{"compound": "tetragonal ordered HgSe0.5Te0.5", "space_group": "P-4m2", "method": "Stillinger-Weber (force field)", "incompressibility [GPa]": 46}
{"compound": "orthorhombic HgI2NP", "space_group": "Amm2", "system": "at 1 GPa", "method": "GLLB-SC", "remark": "doubtful", "hole conductivity effective mass (directional harmonic mean) [mₑ]": 0.713}
{"compound": "orthorhombic cesium lutetium iron oxide CsLuFeO3", "space_group": "Imm2", "method": "DFT (LDA)", "total magnetic moment per atom [μB per atom]": 0.43}
{"compound": "monoclinic GaIn7Se4Te4", "space_group": "Pm", "system": "+2% [100] uniaxial strain, lateral dimensions fixed", "method": "r²SCAN+D3(BJ)", "calculated E_g [eV]": 0.38}
{"compound": "tetragonal gallium aluminum arsenide Ga2AlAs3", "space_group": "I-4m2", "method": "DFT-PBE", "remark": "doubtful", "static k value": 15.9}
{"compound": "Cu2O", "space_group": "Pn-3m", "method": "WC", "elastic constant C11 [GPa]": 126.0, "elastic constant C12 [GPa]": 123.0, "elastic constant C44 [GPa]": -8.14, "lab value": "C11 116.5 GPa (pulse-echo), C12 105 GPa (cuprite, simple cubic, quoted earlier experiment), C44 10.9 GPa (cubic)"}
{"compound": "monoclinic tantalum niobium carbide TaNb2C3", "space_group": "C2/m", "method": "DFT-PBEsol", "enthalpy of formation [eV atom⁻¹]": -0.55}
{"compound": "Mg14AlGa", "space_group": "Amm2", "method": "PW91", "remark": "doubtful: it includes the strain energy of another functional's geometry", "enthalpy of formation [eV atom⁻¹]": -0.01}
{"compound": "trigonal AsGa3P2", "space_group": "P3m1", "system": "+1.5% uniaxial strain parallel to [0001]", "method": "PET-OMat-S (machine-learned potential)", "E_strain [meV atom⁻¹]": 2.100, "uniaxial stress (tension positive) [GPa]": 2.047}
{"compound": "cubic BBaF4I", "space_group": "F-43m", "system": "cell parameters taken from SrBF4I", "method": "hybrid DFT (HSE06)", "calculated smallest direct gap [eV]": 6.368}
{"compound": "Ba3Mg2Bi3", "space_group": "P-4m2", "system": "at 4.5 GPa", "method": "DFT-PBE", "mean atomic volume [Å^3/atom]": 33.5}
{"compound": "tetragonal lithium magnesium gallium oxide LiMg6GaO8", "space_group": "P4/mmm", "system": "+2% uniaxial strain parallel to [110]", "method": "DFT-PBE", "lattice constant a [Å]": 4.275, "c-axis lattice parameter [Å]": 8.432, "density [g/cc]": 3.777, "mean NN distance [Å]": 2.039, "shortest bond length from O to its first coordination sphere [Å]": 1.916, "distance from O to its farthest first-shell neighbor [Å]": 2.300}
{"compound": "cubic hafnium nitride Hf3N4", "space_group": "I-43d", "method": "r²SCAN+rVV10", "electron band mass [mₑ]": 0.56}
{"compound": "monoclinic tungsten chromium boride WCr2B3", "space_group": "C2/m", "method": "PBE+rVV10L", "remark": "doubtful: it includes the strain energy of another functional's geometry", "enthalpy of formation [eV atom⁻¹]": -0.45}
{"compound": "YFe2", "space_group": "Fd-3m", "system": "on the lattice of ZrFe2", "method": "DFT-PBEsol", "total magnetic moment per atom [μB per atom]": 0.85, "lab value": "unstrained YFe2 (Fd-3m): net moment 0.967 μB/atom (at 4.2 K)"}
{"compound": "trigonal CNNbV", "space_group": "P3m1", "method": "SevenNet-0 (machine-learned potential)", "mean atomic volume [Å^3/atom]": 10.4}
{"compound": "tetragonal ordered Mn3Sn0.5Ge0.5", "space_group": "P4/mmm", "system": "+1% uniaxial strain parallel to [100]", "method": "DFT-PBE", "remark": "not the ground state", "c-axis lattice parameter [Å]": 3.554, "density [g/cc]": 8.133, "mean NN distance [Å]": 2.594, "shortest bond length from Sn to its first coordination sphere [Å]": 2.694, "distance from Sn to its farthest first-shell neighbor [Å]": 2.747, "average transverse strain [%]": -0.330}
{"compound": "hexagonal zirconium nickel telluride Zr6NiTe2", "space_group": "P-62m", "method": "RPBE", "calculated E_g [eV]": 0.00}
{"compound": "wurtzite GaN", "space_group": "P63mc", "method": "DFT-PBEsol", "wavenumber of the lowest-lying optical phonon at the Brillouin zone centre (negative if imaginary) [1/cm]": 136.1, "mean high-frequency relative permittivity": 5.860, "mean long-wavelength refractive index": 2.421, "lab value": "electronic permittivity 5.5, refractive index 2.6 (wurtzite, at 360 nm, near band-gap wavelength)"}
{"compound": "KLaHf2S6", "space_group": "P4/mmm", "method": "DFT-PBEsol", "mean atomic volume [Å^3/atom]": 23.5}
{"compound": "trigonal intermetallic Ag2AuSn", "space_group": "P3m1", "system": "under biaxial strain of +1% in the (0001) plane", "method": "DFT-PBEsol", "mean atomic volume [Å^3/atom]": 18.9}
{"compound": "tetragonal strontium hafnium oxide SrHfO3", "space_group": "P4mm", "system": "at 10 GPa", "method": "PET-OMAD-S (machine-learned potential)", "enthalpy with the R3m phase taken as zero [meV atom⁻¹]": 0.27}
{"compound": "monoclinic scandium gallium nitride Sc5Ga2N7", "space_group": "C2/m", "method": "DFT-PBE", "average distance from the Ga site to its 6 nearest neighbors [Å]": 2.202}
{"compound": "monoclinic Ge2InSbTe5", "space_group": "Cm", "system": "under biaxial strain of +3% in the (100) plane", "method": "DFT-PBE", "lattice constant a [Å]": 13.47, "unit cell dimension b [Å]": 6.273, "c-axis lattice parameter [Å]": 10.07, "density [g/cc]": 5.461, "mean NN distance [Å]": 2.802, "shortest bond length from Ge to its first coordination sphere [Å]": 2.734, "lab value": "unstrained Ge2InSbTe5 (trigonal, P-3m1): density 6.4356 g/cm³ (X-ray density from lattice parameters)"}